| crystal | space group | case | theory | remark | result | measured |
|---|---|---|---|---|---|---|
| tetragonal Cs₂SnCl₄ | I4/mmm | - | HSEsol | - | cell volume per atom 37 Å³ per atom | - |
| Ti2Fe3BiSb | Fd-3m | - | GGA-PBEsol | - | maximum atomic magnetic moment μ_max 0.99 Bohr magnetons; volume magnetization μ0M 0.00 T; unsigned degree of spin polarisation at EF 0.0 %; ferromagnetic stabilization energy relative to the lowest competing magnetic order -13 meV per magnetic atom | - |
| CoTiO3 | R3c | - | r2SCAN+U | - | magnetization M 0.0 μB per atom | - |
| orthorhombic Sr₄Cr₅O₉ | Cmmm | - | r2SCAN+rVV10 | - | magnetization M 0.0 μB per atom | - |
| trigonal NiPtAl₃ | P-3m1 | - | r²SCAN | - | cell volume per atom 15 Å³ per atom | - |
| monoclinic KCuCl₂ | C2/m | - | HSE | - | calculated band gap 4.4 eV | - |
| wurtzite MgTe | - | - | GGA-PBE | - | magnetization M 0.0 μB per atom | - |
| rhombohedral KNa₂Au₃As₂ | R-3m | - | derived from HSE06 under pressure (with r2SCAN's cells and pressures) | - | magnitude of the band gap volume deformation potential (HSE06) 4.70 eV | - |
| (H3PO)(PI3) | P1 | - | r2SCAN+D4 | - | cell volume per atom 24 Å³ per atom | - |
| BaFeH8 | I-4m2 | - | r²SCAN | - | cell volume per atom 9 Å³ per atom | - |
| monoclinic TlCdICl₂ | C2/c | - | r2SCAN+rVV10 | - | cell volume per atom 30 Å³ per atom | - |
| cubic NaBa₃N | Pm-3m | - | r²SCAN | - | magnetization M 0.0 μB per atom | - |
| monoclinic Pb₂OsBr₆ | P2₁/c | - | HSE | - | calculated band gap 1.9 eV | - |
| orthorhombic ScRh₃B | Pmmm | - | GGA-PBEsol | the magnetic order is undecided | maximum atomic magnetic moment μ_max 1.03 Bohr magnetons; volume magnetization μ0M 0.03 T; unsigned degree of spin polarisation at EF 4 % | - |
| BaMg2Sb2 | P-3m1 | - | HSEsol | - | cell volume per atom 32 Å³ per atom | volume = 31.92 Å³/atom (diffraction) |
| hexagonal TaWC₂ | P6₃/mmc | - | r²SCAN | - | crystallographic density Dx 14.93 g/cm^3; cohesive energy (E_coh) 8.09 eV/atom; density of states at the Fermi level 0.157 per eV per atom | - |
| monoclinic NaLiMn₂O₄ | C2/m | - | r2SCAN+rVV10 | - | calculated direct gap Eg^dir 1.89 eV | - |
| RbLiCr2O4 | R-3m | - | r2SCAN+U | - | formation energy -2.2 eV/atom | - |
| orthorhombic Na₄LiAu₃O₄ | Fmm2 | - | r²SCAN | - | crystallographic density Dx 6.35 g/cm^3; decomposition energy ΔEd (compound minus competing phases) 13 meV atom⁻¹; cohesive energy (E_coh) 3.41 eV/atom | - |
| hexagonal TiCoNi₂ | P6₃/mmc | - | r²SCAN | - | crystallographic density Dx 8.15 g/cm^3; decomposition energy ΔEd (compound minus competing phases) 28 meV atom⁻¹; cohesive energy (E_coh) 5.03 eV/atom; density of states at the Fermi level 0.42 per eV per atom | - |
| hexagonal Pb₂HgF₆ | P-62c | compare: mixture | GGA-PBE | - | DFT-PBE atomic volume 15.39 Å³ per atom; energy of formation calculated with the PBE functional -2.004 eV/atom | - |
| orthorhombic Mn₂SeS | Cmc2₁ | - | r2SCAN+rVV10 | - | maximum atomic magnetic moment μ_max 4.11 Bohr magnetons; volume magnetization μ0M 0.00 T; ferromagnetic stabilization energy relative to the lowest competing magnetic order -235 meV per magnetic atom | - |
| InO(OH) | Pmn21 | - | optB86b-vdW | - | calculated band gap 1.9 eV | optical gap = 3.7 eV (at an unstated temperature, by diffuse reflectance, on a powder) |
| trigonal CaICl | P-3m1 | - | r2SCAN+rVV10 | - | cell volume per atom 33 Å³ per atom | - |